Computed values

r²SCAN+D3(BJ) predicts that 1T-tin diselenide (+5.4% shear strain between [1-100] and [0001]) has a hole mass (harmonic mean over directions) of 0.979 m_e, an energy relative to the unstrained cell of 1.866 meV/atom and a shear stress of 0.383 GPa.
RPBE predicts that Hf₂TiSiO₈ (I4̄m2, No. 119) has a hole mass (harmonic mean over directions) of 5.462 m_e.
DFT-PBEsol gives Zn8S2Se3Te3 (Pm) (-4.5% biaxial strain in the (001) plane, other dimensions held) (remark: doubtful: the gap is so narrow that the bands may be inverted) a hole mass (harmonic mean over directions) of 0.211 m_e.
DFT (LDA) predicts that TiSiC2 (P3m1) (at 3 GPa) (remark: doubtful) has a hole mass (harmonic mean over directions) of 0.706 m_e.
DFT-r2SCAN predicts that HfTi3O8 (P2) (+3% biaxial strain in the (001) plane) has a hole mass (harmonic mean over directions) of 1.716 m_e and a mean in-plane stress, positive in tension of 9.503 GPa.
DFT-PBE predicts that a sheet of InGaSe2 (-0.75% biaxial strain in its plane) has a hole mass (harmonic mean over directions) of 3.841 m_e, an energy relative to the unstrained cell of 1.073 meV/atom and a mean in-plane stress, positive in tension of -0.565 N/m.
DFT-PBEsol predicts that BaSrZr2O6 (Imm2) (remark: doubtful) has a hole mass (harmonic mean over directions) of 2.381 m_e.
DFT (LDA) predicts that Mo₄S₃Te₅ (Pm, No. 6) has a hole mass (harmonic mean over directions) of 2.230 m_e.
DFT-PBE gives GeSiO₄ (P6₃, No. 173) a hole mass (harmonic mean over directions) of 2.183 m_e.
PBE+D3(BJ) gives 3R-WS2 (R3m) (-2.25% biaxial strain in the (0001) plane, other dimensions held) a hole mass (harmonic mean over directions) of 0.692 m_e, an energy relative to the unstrained cell of 18.25 meV/atom and a mean in-plane stress, positive in tension of -7.674 GPa. In experiments on WS2 (single layer, P63/mmc), the hole mass is 0.4 m_e (monolayer, film, 110 K, ARPES).
DFT (LDA) gives HfZrSnS₆ (P3m1, No. 156) (-1% biaxial strain in the (0001) plane) a hole mass (harmonic mean over directions) of 0.656 m_e.
r²SCAN+rVV10 predicts that YScInN₃ (Imm2, No. 44) (remark: doubtful) has a hole mass (harmonic mean over directions) of 0.625 m_e.
DFT-PBE gives In₅AlP₆ (P4̄m2, No. 115) (+1.2% uniaxial strain along [001]) a hole mass (harmonic mean over directions) of 0.147 m_e, an energy relative to the unstrained cell of 0.694 meV/atom and a uniaxial stress, positive in tension of 0.729 GPa.
rSCAN gives KMgSb (P4/nmm, No. 129) (remark: doubtful) a hole mass (harmonic mean over directions) of 0.559 m_e.
DFT-PBEsol predicts that HfPtS4 (P2/m) (+1.6% biaxial strain in the (001) plane) has a hole mass (harmonic mean over directions) of 0.561 m_e.
DFT-r2SCAN gives beryllium selenide (P4₂/mnm, No. 136) a hole mass (harmonic mean over directions) of 0.508 m_e.
DFT-PBE predicts that magnesium metasilicate (Ibam, No. 72) has a hole mass (harmonic mean over directions) of 2.220 m_e.
DFT-PBEsol gives scandium oxysulfide (P6₃/mmc, No. 194) (+1.5% uniaxial strain along [1-100], other dimensions held) a hole mass (harmonic mean over directions) of 0.831 m_e, an energy relative to the unstrained cell of 1.933 meV/atom and a uniaxial stress, positive in tension of 3.423 GPa.
PBE+rVV10L predicts that WMoTe₄ (P6̄m2, No. 187) (remark: doubtful) has a hole mass (harmonic mean over directions) of 0.546 m_e.
DFT-PBE predicts that AlGa₂N₃ (Cc, No. 9) has a hole mass (harmonic mean over directions) of 0.479 m_e.
DFT-r2SCAN predicts that defect chalcopyrite zinc gallium selenide (-2% biaxial strain in the (001) plane) has a hole mass (harmonic mean over directions) of 0.323 m_e, an energy relative to the unstrained cell of 4.493 meV/atom and a mean in-plane stress, positive in tension of -1.426 GPa.
DFT-PBEsol gives GeSi₃O₈ (Cmmm, No. 65) (+1.5% biaxial strain in the (001) plane) a hole mass (harmonic mean over directions) of 1.299 m_e and a mean in-plane stress, positive in tension of 6.454 GPa.
r²SCAN+D3(BJ) gives Ga₂AlAs₃ (P3m1, No. 156) (on the lattice of Ga2AlP3) a hole mass (harmonic mean over directions) of 0.219 m_e.
PBE+D3(BJ) predicts that CuGaSTe (I212121) (-2.4% biaxial strain in the (010) plane) (remark: doubtful: the gap is so narrow that the bands may be inverted) has a hole mass (harmonic mean over directions) of 0.132 m_e.
DFT-PBE gives Rb₄HfPtBr₁₂ (P3̄m1, No. 164) (remark: doubtful) a hole mass (harmonic mean over directions) of 2.826 m_e.
DFT-r2SCAN gives Sr₂SnS₄ (Ama2, No. 40) (-2% uniaxial strain along [100]) (remark: doubtful) a hole mass (harmonic mean over directions) of 1.605 m_e.
DFT-PBE predicts that MgGaAlO4 (Imma) (-2% biaxial strain in the (001) plane) (remark: doubtful) has a hole mass (harmonic mean over directions) of 1.964 m_e.
DFT-PBE predicts that MgCd₂ZnTe₄ (I4̄, No. 82) has a hole mass (harmonic mean over directions) of 0.223 m_e, a shear modulus (Hill average) of 14.80 GPa, a Young's modulus (Hill average) of 39.16 GPa, an elastic constant C11 of 49.09 GPa and an elastic constant C12 of 30.61 GPa.
DFT-PBE gives GeSi5C6 (P3m1) a hole mass (harmonic mean over directions) of 0.610 m_e.
TPSS gives ScGa₂AlN₄ (P4mm, No. 99) a hole mass (harmonic mean over directions) of 0.322 m_e.
DFT-PBEsol predicts that an ultrathin sheet of In₂TeSe has a hole mass (harmonic mean over directions) of 0.212 m_e and a mean in-plane Young's modulus of the sheet of 46.69 N/m.
DFT-PBE predicts that zinc telluride (+2.4% biaxial strain in the (001) plane) has a hole mass (harmonic mean over directions) of 0.161 m_e, an energy relative to the unstrained cell of 5.915 meV/atom and a mean in-plane stress, positive in tension of 1.350 GPa. As measured, unstrained ZnTe (zincblende, F-43m) has a hole mass of 0.65 m_e (300 K).